With PBEsol, we obtain for In substituting for Sr in cubic SrF2 [Fm-3m] (1 in 8) a substitution energy of 6.22 eV.
With RPBE+D3, we obtain for a free-standing 2D crystal of BiSbSe2Te [R3m] (2-layer) a cleavage energy of 0.31 J/m².
Calculations on the neutral Ge vacancy (site 3 of 3) in Ge3Sn2SiN8 [Pm] (28-site supercell) with HSE06@PBE (remark: doubtful) yield a calculated widest gap near the Fermi level of 0.616 eV.
Calculations on a slab cut parallel to the (100) plane of WP (film thickness ~9 Å) with PBE yield a lattice constant a of 3.270 Å, a lattice constant b of 6.249 Å, a mean distance to the nearest neighbour of 2.451 Å and a height between the outermost atoms of 7.493 Å.
With PBEsol, we obtain for Ru2CrLi [Fm-3m] a density of states within about 0.2 eV of the Fermi level of 0.817 states/eV per atom and a mean Fermi velocity of 3.462 10⁵ m/s.
With revPBE, we obtain for the neutral Se vacancy in a sheet of TiSSe (36-site supercell) (remark: doubtful) a work function of 5.25 eV.
Calculations on Cd substituting for Al (site 1 of 2) in Al2GaSb3 [P3m1] (site fraction 1/8) with r²SCAN yield a substitution energy of 0.84 eV.
With PBEsol, we obtain for β-TaNO [P21/c] an energy of formation of -2.02 eV per atom.
With LDA, we obtain for a free-standing 2D crystal of VScTe10 [Amm2] (1L nanosheet) (remark: doubtful) a density of states within about 0.2 eV of the Fermi level of 0.400 states/eV per atom.
With PET-OMAD-S (machine-learned potential), we obtain for GaTl3Au2 [Fmm2] a volume of 22.7 Å³ per atom.
Calculations on the (100) surface of Au3In [Pmmn] (9.4 Å film) with r²SCAN yield a density of states within about 0.2 eV of the Fermi level of 0.405 states/eV per atom.
Calculations on the neutral Zn vacancy (next to 3 S and 1 Se) in Zn3SSe2 [P63mc] (36-site supercell) with PBE (remark: doubtful: the moment doesn't fit the electron count, so bands are partly filled on this k-mesh) yield a net spin moment of the cell of 0.625 μB and a largest spin moment on one atom of 0.067 μB.
Calculations on the (11-20) surface of Zn4CdS5 [R3m] (5.8 Å thick layer) with PBE yield an electron affinity of 3.16 eV.
Calculations on the (11-20) surface of InAuTe2 [P3m1] (4.5 Å thick layer) with PBEsol yield a mean distance to the nearest neighbour of 2.670 Å, a distance between the film's outermost nuclei of 3.377 Å and a shortest distance between two atoms of 2.604 Å.
With PBEsol, we obtain for Co3FeMn4V4Ti4 [I4mm] a density of states within about 0.4 eV of the Fermi level of 0.787 states/eV per atom, a spin polarisation near the Fermi level of 16.39 %, a largest spin moment on one atom of 0.537 μB and an energy of mixing from TiVMnFe and TiVMnCo in the P4mm structure of 1.362 meV/atom.
Calculations on the (010) surface of AlGa3As4 [Cm] (9.9 Å thick layer) with LDA yield a mean distance to the nearest neighbour of 2.418 Å, a distance between the film's outermost nuclei of 8.358 Å and a shortest distance between two atoms of 2.386 Å.
When MoNiSr2O6 (I4/m) is measured, the ordered moment is 1.92 μB (for Ni, 2 K, neutron powder diffraction). With PW91, we obtain for MoNiSr2O6 [I4/m] a largest spin moment on one atom of 1.595 μB.
With PBE, we obtain for a slab cut parallel to the (0001) plane of Ru (t ≈ 9 Å, outermost Ru atoms replaced with Rh) a calculated band gap of 0.00 eV.
With GW (G0W0@PBE), we obtain for Ga2In2S3Se [Pm] a calculated band gap of 1.81 eV.
Calculations on CeHf3O8 [Pm-3m] with r²SCAN (remark: doubtful: it includes the strain energy of another functional's geometry) yield an energy of formation of -3.77 eV per atom.
With PBE, we obtain for the (10-10) surface of CoPd [R-3m] (5.4 Å film) a surface energy of 1.66 J/m².
Calculations on Zr substituting for Hf (next to 2 C and 4 N) in Hf4CN3 [Cmmm] (with 25% zirconium) with rev-vdW-DF2 yield a density of states within about 0.4 eV of the Fermi level of 0.262 states/eV per atom.
With PBE, we obtain for the (11-20) surface of Al2InP3 [P3m1] (5.9 Å thick layer) a calculated band gap of 0.55 eV.
With WC, we obtain for MoSTe [R3m] a calculated band gap of 0.28 eV.